Computed values

Ga4Ca (C2/m) was studied in MACE-MPA-0 (machine-learned potential), where its volume equals 21 Å³ per atom.

Within DFT (PBEsol), a neutral phosphorus vacancy defect (Vac_P) (8-fold site) in Sr3P4 (P1) (28-atom host supercell, P-rich regime) is found to have a formation energy of 1.8 eV.

ordered InP0.5As0.5(11-20) surface (P3m1) (t_film = 6.3 Å) was studied in DFT (PBEsol), where its electron affinity equals 4.3 eV.

Within PBE+D3, a silver substitutional on magnesium (Ag_Mg) (7-fold site) in Mg3Sb2 (P-3m1) (1 in every 18 substituted) (remark: doubtful: it includes the strain energy of another functional's geometry) is found to have a substitution energy of 0.9 eV.

A neutral Zr-on-Ti antisite (site 1 of 2) in Zr2Ti3N5 (R-3m) (40-atom cell, from the pure elements) was studied in r2SCAN+D3(BJ) (remark: doubtful: it includes the strain energy of another functional's geometry), where its formation energy equals 0.1 eV.

Within SevenNet-0 (machine-learned potential), CdZnNF (P3m1) is found to have a shear modulus (Hill average) of 14.98 GPa, a Young's modulus (Hill average) of 39.27 GPa, an elastic constant C11 of 107.1 GPa, an elastic constant C12 of 61.16 GPa, an elastic constant C13 of 11.56 GPa and an elastic constant C33 of 26.22 GPa.

Within PBE0@PBE, ordered ZnSn0.25Si0.25Ge0.5N2 (P1) is found to have a computed band gap of 3.7 eV.

Ga2Se3(0001) surface (P6122) (t_film = 16.0 Å) was studied in HSE06@PBE, where its computed band gap equals 1.9 eV. Measurements on bulk Ga2Se3 (Cc) find a band gap of 2.28 eV (optical absorption edge).